Computed values

At the PET-OMat-S (machine-learned potential) level, orthorhombic Ga₂InAs₂Sb in Imm2, no. 44 (+2% (001) biaxial strain) (remark: without LO-TO splitting) shows a highest-frequency Γ mode without LO–TO splitting of 232 cm^-1.
At the PET-OMat-S+D3(BJ) (machine-learned potential) level, rhombohedral MgSrSe₂ in R3̄m, no. 166 (+0.75% (0001) biaxial strain) (remark: without LO-TO splitting) shows a highest-frequency Γ mode without LO–TO splitting of 256 cm^-1.
At the PET-OMat-S (machine-learned potential) level, orthorhombic SnWS₄ in Imma, no. 74 (remark: without LO-TO splitting) shows a highest-frequency Γ mode without LO–TO splitting of 364 cm^-1.
In the lab, NbS2 (3-layer polytype, R3m) shows a highest zone-centre phonon of 450 cm⁻¹ (Raman spectroscopy). At the r²SCAN+rVV10 level, hexagonal NbS₂ (niobium disulphide) in P6₃/mmc, no. 194 (remark: without LO-TO splitting) shows a highest-frequency Γ mode without LO–TO splitting of 405 cm^-1.
Experiment gives InN (F-43m) a highest zone-centre phonon of 457 cm⁻¹ (film, Raman scattering). At the GFN1-xTB (tight binding) level, cubic indium(III) nitride (-1.5% axial strain in the [110] direction) (remark: without LO-TO splitting) shows a highest-frequency Γ mode without LO–TO splitting of 428 cm^-1.
At the PBE+rVV10L level, rock-salt hafnium mononitride in Fm3̄m, no. 225 (remark: without LO-TO splitting) shows a highest-frequency Γ mode without LO–TO splitting of 495 cm^-1.
According to PBE, tetragonal PbCu₂NP in P4/mmm, no. 123 (remark: without LO-TO splitting) has a highest-frequency Γ mode without LO–TO splitting of 565 cm^-1.
At the PBE+D3(BJ) level, tetragonal Bi₂O₂Se (bismuth oxyselenide) in I4/mmm, no. 139 (remark: without LO-TO splitting) shows a highest-frequency Γ mode without LO–TO splitting of 438 cm^-1.
According to MACE-MPA-0 (machine-learned potential), tetragonal Ni₃Pt₃Fe₂ in P4mm, no. 99 (remark: without LO-TO splitting) has a highest-frequency Γ mode without LO–TO splitting of 241 cm^-1.
Measurements on unstrained PbTe (rocksalt, Fm-3m) find a highest zone-centre phonon of 31.46 cm⁻¹ (296 K, inelastic neutron scattering). According to PBE, rock-salt lead(II) telluride (+2% axial strain in the [001] direction) (remark: without LO-TO splitting) has a highest-frequency Γ mode without LO–TO splitting of 26 cm^-1.
Experiment gives InSe (R3m) a highest zone-centre phonon of 225 cm⁻¹ (γ (3R), single crystal, A1 nonpolar mode, Raman scattering). According to PET-MAD-S 1.6+D3(BJ) (machine-learned potential), γ-InSe in R3m (remark: without LO-TO splitting) has a highest-frequency Γ mode without LO–TO splitting of 233 cm^-1.
At the PBEsol+D3(BJ) level, Li3Bi in P63/mmc (remark: without LO-TO splitting) shows a highest-frequency Γ mode without LO–TO splitting of 443 cm^-1.
Experimentally, unstrained C (diamond, Fd-3m) has a highest zone-centre phonon of 1332 cm⁻¹ (single crystal, T2g, Raman). At the SCC-DFTB (tight binding) level, hexagonal diamond (carbon) (+2% (0001) biaxial strain) (remark: without LO-TO splitting) shows a highest-frequency Γ mode without LO–TO splitting of 1345 cm^-1.
At the PBE level, tetragonal Ru₂TaTi in P4/mmm, no. 123 (remark: without LO-TO splitting) shows a highest-frequency Γ mode without LO–TO splitting of 258 cm^-1.
According to PBE, trigonal CdMgSSe in P3m1, no. 156 (+2.4% biaxial (101̄0) strain at constant perpendicular cell length) (remark: without LO-TO splitting) has a highest-frequency Γ mode without LO–TO splitting of 269 cm^-1.
At the MACE-MPA-0+D3(BJ) (machine-learned potential) level, Zr3GeO8 in Amm2 (remark: without LO-TO splitting) shows a highest-frequency Γ mode without LO–TO splitting of 747 cm^-1.
According to PET-OMat-S (machine-learned potential), orthorhombic Sn₂CoAu in Pmma, no. 51 (remark: without LO-TO splitting) has a highest-frequency Γ mode without LO–TO splitting of 243 cm^-1.
At the PET-MAD-S 1.6 (machine-learned potential) level, trigonal Zn₃PbMg₂Te₆ in P3m1, no. 156 (remark: without LO-TO splitting) shows a highest-frequency Γ mode without LO–TO splitting of 281 cm^-1.
At the r²SCAN+rVV10 level, half-Heusler CoTiAs (2.5 GPa) (remark: without LO-TO splitting) shows a highest-frequency Γ mode without LO–TO splitting of 303 cm^-1.
According to PET-OMat-S (machine-learned potential), tetragonal NbPO₅ (niobium oxide phosphate) in P4/nmm, no. 129 (-1% (001) biaxial strain) (remark: without LO-TO splitting) has a highest-frequency Γ mode without LO–TO splitting of 1151 cm^-1.
According to PBE, monoclinic AlScCu₂O₄ in C2/m, no. 12 (remark: without LO-TO splitting) has a highest-frequency Γ mode without LO–TO splitting of 694 cm^-1.
At the MACE-MPA-0 (machine-learned potential) level, orthorhombic Al₇Co in Pmmm, no. 47 (remark: without LO-TO splitting) shows a highest-frequency Γ mode without LO–TO splitting of 383 cm^-1.
When unstrained LiH (Fm-3m) is measured, the highest zone-centre phonon is 592.4 cm⁻¹. At the PBEsol level, cubic LiH (lithium hydride) in Fm3̄m, no. 225 (+2% biaxial (001) strain at constant perpendicular cell length) (remark: without LO-TO splitting) shows a highest-frequency Γ mode without LO–TO splitting of 656 cm^-1.
When unstrained GaAs (F-43m) is measured, the highest zone-centre phonon is 269 cm⁻¹ (far-infrared ellipsometry). According to PBE, zinc-blende gallium(III) arsenide (-3% (001) biaxial strain) (remark: without LO-TO splitting) has a highest-frequency Γ mode without LO–TO splitting of 269 cm^-1.
At the PBEsol level, YAlO3 in R32 (-1.2% uniaxial strain along [1-100]) (remark: without LO-TO splitting) shows a highest-frequency Γ mode without LO–TO splitting of 698 cm^-1.
According to PBEsol, monoclinic Ti₄GeCSn₂ in Pm, no. 6 (remark: without LO-TO splitting) has a highest-frequency Γ mode without LO–TO splitting of 606 cm^-1.
At the SevenNet-l3i5+D3(BJ) (machine-learned potential) level, tetragonal ordered Cd₀.₅Hg₀.₅Se in P4̄m2, no. 115 (remark: without LO-TO splitting) shows a highest-frequency Γ mode without LO–TO splitting of 182 cm^-1.
At the PET-OMAD-S (machine-learned potential) level, AlB2-type hafnium diboride in P6/mmm, no. 191 (16 GPa) (remark: without LO-TO splitting) shows a highest-frequency Γ mode without LO–TO splitting of 837 cm^-1.
According to PBE, Cu3Au-type Ir₃Zr (+1% (001) biaxial strain) (remark: doubtful: differences from other cells or methods may come from unequal k-meshes, smearings or other settings; without LO-TO splitting) has a highest-frequency Γ mode without LO–TO splitting of 198 cm^-1.
Measurements on BN (hexagonal, AA' stacking, P63/mmc) find a highest zone-centre phonon of 1367 cm⁻¹ (infrared spectroscopy). At the LDA level, BN in Fmm2 (remark: without LO-TO splitting) shows a highest-frequency Γ mode without LO–TO splitting of 1391 cm^-1.
At the GFN1-xTB (tight binding) level, rhombohedral In₄P₂AsSb in R3m, no. 160 (remark: without LO-TO splitting) shows a highest-frequency Γ mode without LO–TO splitting of 330 cm^-1.
According to AM05, tetragonal Al₂Ca in I4/mmm, no. 139 (constrained to the CaCd₂ lattice) (remark: without LO-TO splitting) has a highest-frequency Γ mode without LO–TO splitting of 220 cm^-1.